DFT results

- Ga2CO in P3m1, trigonal, [11-20] axis strained uniaxially by -1.5%: DFT (PBEsol) electronic density of states near the Fermi level (within about 0.2 eV) 0.121 states/eV per atom, strain energy 1.520 meV atom⁻¹, σ (uniaxial, tension positive) -2.675 GPa
- H2SeO4 in P212121, orthorhombic: r2SCAN+D3(BJ) volume 10.8 Å^3/atom [lab value: volume 11.54 Å³/atom (diffraction)]
- iridium cobalt nickel silicide (Ir2CoNiSi4) in Pm, monoclinic, [001], [010] shear strain component = +5.4%: DFT (PBE) strain energy 13.46 meV atom⁻¹, shear stress 5.930 GPa
- NiRu in P4/mmm: PET-OMat-S (machine-learned potential) (remark: without LO-TO splitting) ω_max(Γ) 231 1/cm
- Ta3HfCN3 in Amm2, orthorhombic: DFT (PBE) electronic density of states near the Fermi level (within about 0.2 eV) 0.291 states/eV per atom
- GeSi3 in R3m, rhombohedral, -2% (0001) biaxial strain: DFT (PBE) strain energy 10.90 meV atom⁻¹, direction-averaged in-plane stress σip (positive for tension) -4.256 GPa
- MgP2TiTe6 in C2: rev-vdW-DF2 (remark: not the ground state) DOS at the Fermi level 0.571 states/eV per atom, spin polarization near the Fermi level 44.09 %, highest spin magnetic moment among all atomic sites 0.375 μ_B
- YZn3PAs2 in P-6m2, +2.25% biaxial strain in the (11-20) plane: DFT-LDA out-of-plane strain normal to (11-20) -1.943 %